double perovskite Ba2CdReO6: theory against experiment

### Lattice constant a
| source | value | notes |
|---|---|---|
| DFT-PBEsol | 8.29 Å | calculated |
| DFT-r2SCAN | 8.339 Å | calculated |
| experiment | 8.325 Å | 300 K, powder X-ray diffraction |
| experiment | 8.326 Å | 300 K, synchrotron X-ray powder diffraction |